First-principles data

When CoCr3 (Pmmm) is calculated with DFT-PBEsol, the volume is 11 Å³/atom.
We ran DFT-PBEsol on Ge4TiW (F222) and found that its volume is 15 Å³/atom.
When B2 AlRu (Pm-3m) is calculated with DFT (LDA), the volume is 13 Å³/atom. Measurements on it find a volume of 13.39 Å³/atom (diffraction).
We ran rev-vdW-DF2 on Nb2S (P4/nmm) and found that its volume is 17 Å³/atom.